{"compound": "MoTaSe4", "system": "2D form, -3% in-plane uniaxial strain perpendicular to the shortest lattice vector", "method": "rev-vdW-DF2", "electronic DOS in a window of about ±0.2 eV centered on the Fermi energy [states/eV per atom]": 0.642}
{"compound": "hexagonal tin ditelluride", "space_group": "P63mc, #186", "method": "PBEsol+D3(BJ)+SOC", "remark": "doubtful", "electronic DOS in a window of about ±0.2 eV centered on the Fermi energy [states/eV per atom]": 0.476}
{"compound": "TiS", "space_group": "P63/mmc", "method": "PW91", "electronic DOS in a window of about ±0.2 eV centered on the Fermi energy [states/eV per atom]": 0.567, "average vF [10⁵ m/s]": 2.799}
{"compound": "orthorhombic TiHfSiGe", "space_group": "Pmm2, #25", "method": "DFT-PBEsol", "electronic DOS in a window of about ±0.2 eV centered on the Fermi energy [states/eV per atom]": 0.519}
{"compound": "cubic SnCoCuAg", "space_group": "F-43m, #216", "system": "at 5 GPa", "method": "DFT-PBEsol", "electronic DOS in a window of about ±0.2 eV centered on the Fermi energy [states/eV per atom]": 0.709, "average vF [10⁵ m/s]": 4.703}
{"compound": "tetragonal W2NbGe3Si3", "space_group": "I4mm, #107", "system": "+1% (100) biaxial strain", "method": "DFT-r2SCAN", "electronic DOS in a window of about ±0.2 eV centered on the Fermi energy [states/eV per atom]": 0.234, "⟨σ∥⟩ (tension positive) [GPa]": 3.457}
{"compound": "orthorhombic AgIrW2", "space_group": "Pmm2, #25", "system": "at 6 GPa", "method": "optB86b-vdW", "electronic DOS in a window of about ±0.2 eV centered on the Fermi energy [states/eV per atom]": 0.644, "average vF [10⁵ m/s]": 4.016}
{"compound": "gamma-nickel", "method": "DFT-PBE", "electronic DOS in a window of about ±0.2 eV centered on the Fermi energy [states/eV per atom]": 1.700, "average vF [10⁵ m/s]": 2.770, "spin polarisation near the Fermi level [%]": -79.84, "shear modulus (VRH average) [GPa]": 93.20, "Hill-averaged Young's modulus [GPa]": 241.2, "C11 [GPa]": 273.0, "experiment": "shear modulus = 80 GPa, Young's modulus = 207 GPa, C11 = 247 GPa (cubic, single crystal, 298 K)"}
{"compound": "rhombohedral CuTa", "space_group": "R-3m, #166", "system": "+2.25% (0001) biaxial strain, out-of-plane dimension fixed", "method": "WC", "electronic DOS in a window of about ±0.2 eV centered on the Fermi energy [states/eV per atom]": 0.769, "average vF [10⁵ m/s]": 5.105}
{"compound": "monoclinic Pb2Ge2C", "space_group": "Cm, #8", "method": "DFT-PBE", "remark": "doubtful", "electronic DOS in a window of about ±0.2 eV centered on the Fermi energy [states/eV per atom]": 0.251}
{"compound": "hexagonal ReSTe", "space_group": "P63mc, #186", "method": "PBE+D3(BJ)", "electronic DOS in a window of about ±0.2 eV centered on the Fermi energy [states/eV per atom]": 0.776, "shear modulus (VRH average) [GPa]": 34.01, "Hill-averaged Young's modulus [GPa]": 85.51, "C11 [GPa]": 143.8, "C12 [GPa]": 27.73, "C13 [GPa]": 35.10}
{"compound": "AgCsF3 perovskite", "system": "uniaxial strain ∥ [110]: +2.25%, transverse dimensions constant", "method": "DFT-PBE", "electronic DOS in a window of about ±0.2 eV centered on the Fermi energy [states/eV per atom]": 0.217, "ΔE vs. the undeformed cell [meV per atom]": 0.245, "uniaxial stress (+ tensile, − compressive) [GPa]": 0.507}
{"compound": "Ir2Co3Ni", "space_group": "C2/m", "system": "-1.2% uniaxial strain along [001]", "method": "DFT-PBEsol", "electronic DOS in a window of about ±0.2 eV centered on the Fermi energy [states/eV per atom]": 1.325, "spin polarisation near the Fermi level [%]": -13.42, "maximum local spin moment [Bohr magnetons]": 1.515, "ΔE vs. the undeformed cell [meV per atom]": 2.001, "uniaxial stress (+ tensile, − compressive) [GPa]": -4.550}
{"compound": "cubic Ge7C", "space_group": "P-43m, #215", "system": "+3% (001) biaxial strain, out-of-plane dimension fixed", "method": "AM05", "electronic DOS in a window of about ±0.2 eV centered on the Fermi energy [states/eV per atom]": 0.103}
{"compound": "B2 CdAu", "method": "WC", "electronic DOS in a window of about ±0.2 eV centered on the Fermi energy [states/eV per atom]": 0.248, "average vF [10⁵ m/s]": 15.05}
{"compound": "rhombohedral Ni3CoSi4", "space_group": "R3, #146", "method": "WC", "electronic DOS in a window of about ±0.2 eV centered on the Fermi energy [states/eV per atom]": 0.275}
{"compound": "trigonal GaBAs2", "space_group": "P3m1, #156", "method": "PW91", "remark": "doubtful", "electronic DOS in a window of about ±0.2 eV centered on the Fermi energy [states/eV per atom]": 0.043}
{"compound": "tetragonal NiPdZr2", "space_group": "P4/mmm, #123", "method": "DFT-PBE", "electronic DOS in a window of about ±0.2 eV centered on the Fermi energy [states/eV per atom]": 1.192, "average vF [10⁵ m/s]": 3.510}
{"compound": "cubic AlCu2Ag", "space_group": "F-43m, #216", "system": "at 6 GPa", "method": "WC", "electronic DOS in a window of about ±0.2 eV centered on the Fermi energy [states/eV per atom]": 0.254, "average vF [10⁵ m/s]": 12.75}
{"compound": "monoclinic GaAgSSe", "space_group": "Pm, #6", "method": "DFT-r2SCAN", "electronic DOS in a window of about ±0.2 eV centered on the Fermi energy [states/eV per atom]": 0.332}
{"compound": "MnPtIn", "space_group": "P63/mmc", "method": "DFT-PBEsol", "electronic DOS in a window of about ±0.2 eV centered on the Fermi energy [states/eV per atom]": 0.568, "spin polarisation near the Fermi level [%]": -35.18, "maximum local spin moment [Bohr magnetons]": 3.679}
{"compound": "cubic sulphur", "space_group": "Pm-3m, #221", "system": "uniaxial strain ∥ [111]: +1.5%, transverse dimensions constant", "method": "vdW-DF-C09", "electronic DOS in a window of about ±0.2 eV centered on the Fermi energy [states/eV per atom]": 0.469, "average vF [10⁵ m/s]": 14.71}
{"compound": "monoclinic PdIrSi2", "space_group": "P21/m, #11", "method": "SCAN", "electronic DOS in a window of about ±0.2 eV centered on the Fermi energy [states/eV per atom]": 0.218}
{"compound": "orthorhombic NiPdSi2", "space_group": "Pmn21, #31", "system": "shear strain of +1.8% between the [001] and [100] directions", "method": "PW91", "electronic DOS in a window of about ±0.2 eV centered on the Fermi energy [states/eV per atom]": 0.308}
{"compound": "hexagonal osmium", "space_group": "P63/mmc, #194", "method": "TPSS", "electronic DOS in a window of about ±0.2 eV centered on the Fermi energy [states/eV per atom]": 0.595, "average vF [10⁵ m/s]": 7.889}
{"compound": "WRuO4", "space_group": "Cmmm", "system": "+2% biaxial strain in the (010) plane", "method": "rev-vdW-DF2", "electronic DOS in a window of about ±0.2 eV centered on the Fermi energy [states/eV per atom]": 0.495}
{"compound": "β-niobium subnitride", "method": "revTPSS", "remark": "doubtful: the k-mesh, or the interpolation on it, may be too coarse", "electronic DOS in a window of about ±0.2 eV centered on the Fermi energy [states/eV per atom]": 0.377}
{"compound": "orthorhombic Ti3TaSi4", "space_group": "Pmmm, #47", "method": "DFT-PBE", "electronic DOS in a window of about ±0.2 eV centered on the Fermi energy [states/eV per atom]": 0.584}
{"compound": "monoclinic ReMo2S6", "space_group": "Cm, #8", "system": "-4.5% (001) biaxial strain, out-of-plane dimension fixed", "method": "PBE+D3(BJ)", "electronic DOS in a window of about ±0.2 eV centered on the Fermi energy [states/eV per atom]": 0.300, "ΔE vs. the undeformed cell [meV per atom]": 51.71, "⟨σ∥⟩ (tension positive) [GPa]": -13.24}
{"compound": "tetragonal AlZr2", "space_group": "I4/mcm, #140", "system": "+1.6% (001) biaxial strain", "method": "DFT-PBEsol", "electronic DOS in a window of about ±0.2 eV centered on the Fermi energy [states/eV per atom]": 1.066, "ΔE vs. the undeformed cell [meV per atom]": 3.383, "⟨σ∥⟩ (tension positive) [GPa]": 1.656}
{"compound": "monoclinic Sn2Cu3Ag3", "space_group": "Pm, #6", "system": "+2% [001] uniaxial strain", "method": "LAK", "electronic DOS in a window of about ±0.2 eV centered on the Fermi energy [states/eV per atom]": 0.248}
{"compound": "L10 FeNi", "system": "+1.5% (001) biaxial strain, out-of-plane dimension fixed", "method": "DFT-PBEsol", "electronic DOS in a window of about ±0.2 eV centered on the Fermi energy [states/eV per atom]": 0.647, "average vF [10⁵ m/s]": 4.572, "spin polarisation near the Fermi level [%]": -43.89, "maximum local spin moment [Bohr magnetons]": 2.619, "ΔE vs. the undeformed cell [meV per atom]": 5.836, "⟨σ∥⟩ (tension positive) [GPa]": 6.530, "experiment": "unstrained FeNi (alloy, Fm-3m): ordered moment = 2.6 μB (for Fe, neutron diffuse scattering)"}